Na2MgSn (10-10) surface in P6_3/mmc, hexagonal, d_slab = 8.7 Å | PBEsol | theoretical electronic band gap 0.00 eV
In2NAs in R3m, (11-20) surface, 7.7 Å film | WC | theoretical electronic band gap 0.36 eV
PdAuSn2 (10-10) surface in P-3m1, trigonal, d_slab = 14.7 Å | PBE | theoretical electronic band gap 0.00 eV
Li2Ga (010) surface in Cmcm, orthorhombic, d_slab = 4.7 Å | PBEsol | theoretical electronic band gap 0.00 eV
aluminium nitride (10-10) surface, d_slab = 5.4 Å | HSE06@PBE | theoretical electronic band gap 3.81 eV; vs measured: bulk AlN (wurtzite, P63mc): band gap = 6.2 eV (298 K)
ordered In0.75Ga0.25Se in Pm, monoclinic, 2D sheet, 2L | PBE+D3(BJ) | theoretical electronic band gap 1.03 eV
HgInGaSe4 in C2, monoclinic | mBJ | theoretical electronic band gap 1.72 eV
InGaSe2 in P3m1, sheet, 1 layer | PBEsol+D3 | theoretical electronic band gap 1.56 eV
romarchite (tin(II) oxide), 2D sheet, 3L | LDA | theoretical electronic band gap 0.55 eV; vs measured: SnO (P4/nmm): optical gap = 4.2 eV (nanostructure, 1 layer, electron energy-loss onset)
ordered Zn0.5Hg0.5Te in R3m, rhombohedral | HSEsol | theoretical electronic band gap 0.57 eV
Ta3B4 in Immm, (010) surface, 4.9 Å film | PBE | theoretical electronic band gap 0.00 eV
Pt3Zn, (111)-cut slab, about 9 Å thick, with gallium in place of the outermost zinc | PBEsol | theoretical electronic band gap 0.00 eV